{"formula": "KPb2C2O6F", "sg": "P63/mmc", "xc": "PET-OMAD-S+D3(BJ) (machine-learned potential)", "volume per atom [Å³/atom]": 13.5, "experimental value": "volume 14.12 Å³/atom (296 K, diffraction)"}
{"formula": "Sr2CaYMg8Pt4", "sg": "Cm", "xc": "PET-OMat-S (machine-learned potential)", "volume per atom [Å³/atom]": 23.7}
{"formula": "Zn12Si5GeO24", "sg": "P1", "xc": "rigid-ion Morse (force field)", "volume per atom [Å³/atom]": 12.5}
{"formula": "Mn-Au-Cd-Ag compound MnAu6CdAg", "sg": "Cm", "xc": "hybrid DFT (HSE06)", "volume per atom [Å³/atom]": 17.7}
{"formula": "La3YSb3Bi", "sg": "Immm", "xc": "DFT-PBEsol", "volume per atom [Å³/atom]": 32.8}
{"formula": "Nb3Se", "sg": "Pm-3n", "xc": "DFT-PBEsol", "volume per atom [Å³/atom]": 16.5}
{"formula": "USbBi", "sg": "P4/nmm", "xc": "PET-OMat-S (machine-learned potential)", "volume per atom [Å³/atom]": 28.7}
{"formula": "ordered Al0.25In0.5Ga0.25P0.75Sb0.25", "sg": "Pm", "xc": "hybrid DFT (HSE06)", "volume per atom [Å³/atom]": 25.1}